Calculated properties

| Compound | Symmetry | Case | Method | Remark | Result | lab value |
|---|---|---|---|---|---|---|
| KCsCl2 | R-3m, No. 166 | -0.5% biaxial strain in the (0001) plane | PBE0@PBE | - | computed smallest direct gap 7.130 eV | - |
| Sn9Pb3O16 | C222 | - | DFT-PBEsol | - | volume 17.4 Å³/atom | - |
| AlGa2P3 | C2221, No. 20 | - | DFT-PBEsol | doubtful: it includes the strain energy of another functional's geometry | energy relative to the C222 order 0.013 meV/atom | - |
| SnTiPbBaO6 | I-4m2, No. 119 | - | DFT-PBEsol | - | volume 13.2 Å³/atom | - |
| Zr7Pb2O16 | R-3, No. 148 | - | MACE-MPA-0 (machine-learned potential) | - | bulk modulus 181 GPa | - |
| Mn3Ni2O8 | Cmce, No. 64 | - | PBE+U | - | net magnetic moment 0.39 μB/atom | - |
| TeMoO6 | Pmm2, No. 25 | at 6 GPa | DFT-PBE | - | longest distance from Te to its first shell of neighbours 1.916 Å; change in volume -3.689 % | - |
| NbTaAg2O6 | R-3, No. 148 | - | DFT-PBE | - | hole mass (harmonic mean over directions) 1.917 m_e | - |
| ScInN2 | Cm | - | revTPSS | - | mean electron effective mass 0.23 m_e | - |
| NbP | I41md | - | CHGNet 0.3.0 (machine-learned potential) | - | elastic constant C44 39.21 GPa; Poisson's ratio (Hill average) 0.393; longitudinal speed of sound in a polycrystal 5.723 km/s; transverse speed of sound in a polycrystal 2.402 km/s; elastic Debye temperature 319.9 K | C44 = 109 GPa (tetragonal non-centrosymmetric, single crystal, 77 K, ultrasound pulse-echo) |
| SnPbS2 | R-3m, No. 166 | - | B3PW91 | - | computed band gap 0.73 eV | SnPbS2 (Pnma): optical gap = 1.05 eV |
| Pb3SSe2 | Immm | - | DFT (LDA) | doubtful: it includes the strain energy of another functional's geometry | formation energy -0.55 eV/atom | - |
| BiMg2 | P-6m2, No. 187 | - | DFT (LDA) | - | volume 25.2 Å³/atom | - |
| Hf2TiO6 | C222, No. 21 | - | DFT-PBEsol | - | lattice constant a 6.068 Å; lattice constant b 10.25 Å; lattice constant c 6.582 Å; density 4.063 g/cm³; mean distance to the nearest neighbour 1.864 Å; shortest distance from O to its first shell of neighbours 1.807 Å | - |
| ferroelectric lithium niobate | R3c, No. 161 | - | DFT-PBEsol | - | volume 10.5 Å³/atom | volume = 10.55 Å³/atom (diffraction) |
| In6Se7 | P21/m, No. 11 | - | DFT-HSE06 | - | computed band gap 0.50 eV | band gap = 0.34 eV (monoclinic, In6Te7 type, indirect) |
| tantalum diselenide | P63/mmc, No. 194 | - | r2SCAN+rVV10 | - | density of states within about 0.2 eV of the Fermi level 0.766 states/eV per atom | - |
| Hf2AgLaO6 | P4/mmm, No. 123 | at 8 GPa | DFT-PBEsol | - | computed band gap 1.57 eV | - |
| GeTiCSn | P3m1 | on the lattice of GeSiCSn | PBEsol+SOC | doubtful | density of states within about 0.2 eV of the Fermi level 0.360 states/eV per atom | - |
| CdB4Ge | Pmmm, No. 47 | - | MACE-MPA-0 (machine-learned potential) | doubtful: it relaxed to a cell whose proportions differ from the given one's by over 8% | lowest optical phonon at the zone centre (negative if imaginary) -223.3 cm⁻¹ | - |
| Cs2Nb2I3Br3 | Amm2 | +1% biaxial strain in the (001) plane, other dimensions held | DFT (LDA) | without LO-TO splitting | highest zone-center phonon frequency 294 cm-1 | - |
| Ni6PtFe | P4/mmm, No. 123 | +3.6% shear strain between [110] and [001] | DFT-PBEsol | - | net magnetic moment 0.86 μB/atom | - |
| L12 FePd3 | - | +2.4% biaxial strain in the (001) plane | MEAM (force field) | - | volume 14.4 Å³/atom | - |
| CrSe2 | - | sheet, +4% uniaxial strain in its plane, at right angles to a shortest lattice vector | LDA (VWN) | - | net magnetic moment 0.71 μB/atom | - |
| SnZrSr2O6 | Fm-3m, No. 225 | on the lattice of Ba2ZrSnO6 | DFT-PBEsol | - | lowest optical phonon at the zone centre (negative if imaginary) -149.7 cm⁻¹ | - |
| Sn2PbCaSe6 | P4/mmm, No. 123 | - | DFT-r2SCAN | doubtful: it includes the strain energy of another functional's geometry | formation energy -0.37 eV/atom | - |
| CoFe3 | Cmmm, No. 65 | +1.5% uniaxial strain along [001] | MEAM (force field) | - | energy relative to the unstrained cell 1.807 meV/atom; uniaxial stress, positive in tension 3.339 GPa | - |
| VMoP2 | Imm2, No. 44 | - | MACE-MPA-0 (machine-learned potential) | - | bulk modulus 197 GPa | - |
| VWS4 | - | atomically thin sheet, +0.8% biaxial strain in its plane | SevenNet-0 (machine-learned potential) | - | lowest optical phonon at the zone centre (negative if imaginary) 106.9 cm⁻¹ | - |
| AlAuCl4 | C2/m, No. 12 | - | PBEsol+D3 | - | mean electron effective mass 0.44 m_e | - |
| SnTl2Te3 | C2/m, No. 12 | -1.2% biaxial strain in the (001) plane | DFT (LDA) | - | computed band gap 0.00 eV | - |
| Ta2Au2P3Cl3 | Amm2, No. 38 | - | PET-OMat-S (machine-learned potential) | - | volume 19.8 Å³/atom | - |